Computed values

| compound | symmetry | system | expt. | functional | remark | volume [Å³/atom] |
|---|---|---|---|---|---|---|
| antiperovskite Ti3AlN | - | (001) biaxial strain, ε = -0.75% | - | r2SCAN | - | 14.0 |
| ordered Sn0.25Si0.25Ge0.5 | P2 | - | - | LDA | - | 19.3 |
| B3Al2Sb5 | I-4m2 | - | - | PBE | - | 22.8 |
| HfSnSe4 | Cmmm | - | - | PBE | - | 27.5 |
| Co3Pt2Cu3 | P4mm | - | - | PBEsol | - | 12.1 |
| LaYO3 | R-3c | - | - | PBEsol | - | 15.1 |
| GeSi2N4 | Imma | (001) biaxial strain, ε = -1.6% | - | GFN1-xTB (tight binding) | - | 9.2 |
| As3Sb | Pm | - | - | r2SCAN | - | 25.2 |
| BiVP2Br2 | P-6m2 | - | - | LDA | - | 22.8 |
| MoReTe4 | P-6m2 | - | - | rev-vdW-DF2 | - | 25.6 |
| KGaF4 | I4/mcm | - | KGaF4 (Pnma): volume = 14.56 Å³/atom (diffraction) | PBE | - | 16.0 |
| Mn2FePtZn4 | Pmmm | - | - | PBEsol | - | 13.1 |
| NaNbO3 | Amm2 | - | NaNbO3 (Pbcm): volume = 11.88 Å³/atom (diffraction) | PET-MAD-S 1.6 (machine-learned potential) | - | 12.4 |
| ZnC2Se2 | Pc | (010) biaxial strain, ε = -1.2% | - | PBEsol | - | 14.8 |
| GeZr3O8 | C222 | - | GeZr3O8 (I-42m): volume = 10.91 Å³/atom (diffraction) | PBE | - | 13.6 |
| ordered In0.5Al0.5P0.5Sb0.5 | Pmm2 | (010) biaxial strain, ε = -0.75% | - | PBE | - | 27.5 |
| Cu5F3Cl2 | R-3m | 3 GPa | - | r2SCAN | - | 12.5 |
| FePtNi6 | P4/mmm | - | - | PBEsol | - | 11.1 |
| NbB2 | P6_3/mmc | 8 GPa | - | PBEsol | - | 9.5 |
| ordered W0.5Mo0.5O3 | P4mm | (001) biaxial strain, ε = -0.8% | - | PBEsol | - | 13.8 |
| HfS2 | P4_2/mnm | - | - | PET-OMat-S (machine-learned potential) | - | 22.9 |
| CaCu5-type LaNi5 | - | - | volume = 14.46 Å³/atom (diffraction) | LDA | doubtful | 13.2 |
| SnPbSi6 | P-42m | - | - | MACE-MPA-0 (machine-learned potential) | - | 24.5 |
| NbTa2MoC4 | Cmm2 | - | - | MACE-MPA-0 (machine-learned potential) | - | 11.4 |